Calculated properties

CrCuMn2 in Fm-3m by MS-B86bl (remark: doubtful) -> average volume per atom 13.4 Å^3/atom
In2ScTe4 in R-3m by rev-vdW-DF2 -> average volume per atom 34.2 Å^3/atom
Cu2HgSSe3Si in Cm by GGA-PBEsol -> average volume per atom 21.3 Å^3/atom
CdN3O6Tl in R3 by SevenNet-l3i5 (machine-learned potential) -> average volume per atom 15.0 Å^3/atom [experimental value: volume = 14.07 Å³/atom (diffraction)]
4H-SiC in P63mc, started as P63mc by PET-MAD-S 1.6+D3(BJ) (machine-learned potential) -> average volume per atom 10.2 Å^3/atom [experimental value: SiC (R3m): volume = 10.36 Å³/atom (diffraction)]
As3Ga8P4Sb in P3m1 by optPBE-vdW -> average volume per atom 23.3 Å^3/atom
Cd2InLiTe4 in I-42m by PET-OMAD-S (machine-learned potential) -> average volume per atom 33.3 Å^3/atom
In2Pt4Sb2Ti3Zr in C2 by GGA-PBEsol -> average volume per atom 19.9 Å^3/atom
TiTe3 in P4/mmm by GGA-PBEsol -> average volume per atom 27.4 Å^3/atom
Sn2Si4GeC in Pm, at 6 GPa by GGA-PBEsol -> average volume per atom 19.4 Å^3/atom
CdPd7 in Fm-3m, (110) biaxial strain, ε = -2.4% by HSE06 -> average volume per atom 15.1 Å^3/atom
Cu3Pt4 in R3, uniaxial strain ∥ [1-100]: -0.5% by PET-MAD-S 1.6 (machine-learned potential) -> average volume per atom 13.9 Å^3/atom
Cl2O2Te in P4/mmm by r²SCAN+D3(BJ) -> average volume per atom 22.5 Å^3/atom
bismuth oxyfluoride (BiOF) in R-3m, at 3 gigapascals by PET-MAD-S 1.6 (machine-learned potential) -> average volume per atom 14.9 Å^3/atom [experimental value: BiOF (P4/nmm) at ambient pressure: volume = 14.66 Å³/atom (diffraction)]
Co2ErZr in Fm-3m by GGA-PBEsol -> average volume per atom 16.2 Å^3/atom
BeHg3S4 in P-43m by HSE06 -> average volume per atom 22.5 Å^3/atom